DFT results

At the DFT (PBEsol) level, a (100) film of Rh₃Sn₄ (approx. thickness 12 Å, Co instead of the outermost Rh) shows a D(E) averaged from about 0.2 eV below to about 0.2 eV above EF of 0.723 states/eV per atom, a spin polarisation near the Fermi level of -23.47 % and a largest atomic spin magnetic moment of 0.843 μB.
At the HSE06 hybrid DFT level, a CaNi₂Ga(11-20) slab (space group P6₃/mmc) (10.2 Å thick layer) shows a vacuum work function of 3.67 eV.
According to PET-OMat-S (machine-learned potential), La₄Co₂PdAuC₂ (space group I4/mmm) has a Debye temperature (elastic) of 247.7 K.
At the r²SCAN+D3(BJ)-ATM level, H incorporated on the O sublattice (site 1 of 5) in NaBaScSi₂O₇ (space group P2₁/m) (1 out of 14) shows a M_tot per cell of 1 μB and a largest atomic spin magnetic moment of 0.101 μB.
According to rMS-RPBEl, Cu2HgSnTe4 (space group I-42m) has a calculated gap between the highest occupied and lowest unoccupied levels of 0.000 eV.
According to HSE06 hybrid DFT, the neutral Ta vacancy in Ta₂WSi₂ (space group P4/mbm) (30 atoms per supercell) has a D(E) averaged from about 0.4 eV below to about 0.4 eV above EF of 0.381 states/eV per atom.
According to HSE06 hybrid DFT, a BeCdSe₂(110) slab (space group I-42d) (8.0 Å thick layer) has a ⟨dNN⟩ of 2.292 Å, a slab thickness d between the centres of the outermost atoms of 6.790 Å and a minimum atomic pair distance r_min of 2.142 Å.
At the DFT (PBEsol) level, Sr incorporated on the K sublattice in cubic K₂MnF₆ (1 out of 8) shows a substitution energy of -2.25 eV.
At the vdW-DF-cx level, Te incorporated on the S sublattice (6-fold site) in ikunolite (Bi₄S₃) (1 out of 12) shows a D(E) averaged from about 0.4 eV below to about 0.4 eV above EF of 0.205 states/eV per atom.
At the rev-vdW-DF2 level, Te incorporated on the Pt sublattice in 1T-PtSe₂ (space group P-3m1) (1 out of 9) shows a D(E) averaged from about 0.4 eV below to about 0.4 eV above EF of 0.312 states/eV per atom.
At the DSH level, Sn incorporated on the As sublattice in Ag₂AlAsS₄ (space group P1) (1 out of 4) shows a M_tot per cell of 1 μB and a largest atomic spin magnetic moment of 0.235 μB.
According to MS-PBEl, a LaN₂(110) slab (space group Fm-3m) (4.1 Å thick layer) (remark: doubtful: the cells may differ in a second way, such as a distortion that only some of them made, so their differences needn't come from the stated change) has a vacuum work function of 2.72 eV.
At the r2SCAN meta-GGA level, Pb substituting for V in ilmenite-type CuVO3 (space group R-3) (1 in 8) shows a M_tot per cell of 1 μB and a largest atomic spin magnetic moment of 0.312 μB.
According to MACE-MPA-0 (machine-learned potential), a neutral H interstitial in MnNi₆Zn (space group P-6m2) (24-atom cell, μi = μi(pure element)) has an energy of formation of -0.21 eV.
According to r²SCAN+rVV10, PtNi₃Si₄ (space group P2₁/m) (remark: doubtful: it includes the strain energy of another functional's geometry) has a formation enthalpy of -0.53 eV per atom.
At the r2SCAN meta-GGA level, NiCu2Zn3 (space group P4/mmm) shows a V/N of 12.2 Å³ per atom.
According to HSE06 hybrid DFT, Eu substituting for Sr in SrZn2Al6 (space group P4/mmm) (1 in 4) has a D(E) averaged from about 0.4 eV below to about 0.4 eV above EF of 0.353 states/eV per atom, a spin polarisation near the Fermi level of -0.18 %, a M_tot per cell of 7.451 μB and a largest atomic spin magnetic moment of 6.977 μB.
At the DFT-LDA level, Co incorporated on the Ir sublattice in V₆IrNi (space group Pm-3) (1 out of 4) (remark: doubtful: it includes the strain energy of another functional's geometry) shows a substitution energy of 1.06 eV.
According to r2SCAN meta-GGA, the (100) surface of SrZnGa (space group Imm2) (9.2 Å film) has a vacuum work function of 3.36 eV.
At the r²SCAN+SOC level, HfMoSi (space group Pnma) shows a D(E) averaged from about 0.4 eV below to about 0.4 eV above EF of 0.406 states/eV per atom.
At the r2SCAN meta-GGA level, the (100) surface of NaAlI4 (space group I-4) (10.7 Å film) shows an ionisation energy of 6.73 eV.
According to r²SCAN0, Sr₂Ta₂O₇ (space group Cmcm) has a calculated widest DOS gap near the Fermi level EF of 5.630 eV and a calculated gap between the highest occupied and lowest unoccupied levels of 5.630 eV. Measurements on it find a band gap of 4.6 eV.
According to r2SCAN meta-GGA, the (010) surface of TaPd2 (space group Immm) (7.7 Å film) has a D(E) averaged from about 0.2 eV below to about 0.2 eV above EF of 0.739 states/eV per atom.
At the r²SCAN+D3(BJ)-ATM+SOC level, Ge incorporated on the P sublattice (site 3 of 3) in B₅P₃AsSb (space group R3m) (1 out of 12) shows a substitution energy of 1.56 eV.